1. rock-salt LiCl in Fm-3m: PBE0 C33 56.4 GPa, C44 26.7 GPa, C66 26.7 GPa [experiment: C44 24.6 GPa (rock-salt, single crystal, 298 K)]
2. Na2Te in Fm-3m: DFT-PBEsol E_form -0.90 eV per atom [experiment: formation enthalpy -343.2 kJ/mol]
3. defect chalcopyrite HgGa2Se4, on the r2SCAN+rVV10 structure: PBEsol-1/2 theoretical minimum direct band gap 2.02 eV [experiment: smallest direct gap 1.95 eV (thiogallate, 300 K, optical)]
4. Na3Sn2ClF6 in R-3c: DFT-HSE06 theoretical minimum direct band gap 4.59 eV
5. Ni2SiO4 spinel: B3LYP (remark: in its own antiferromagnetic order) net magnetization 0.00 μB/atom
6. CsCu2I3 in Cmcm: r²SCAN+D4 E_form -0.71 eV per atom
7. MnNb2O6 in Pbcn: BLYP V/N 12.3 Å³ per atom [experiment: volume 11.73 Å³/atom (diffraction)]
8. CdI2-type CoI2: vdW-DF3-opt2 spin moment of cobalt 1.12 μ_B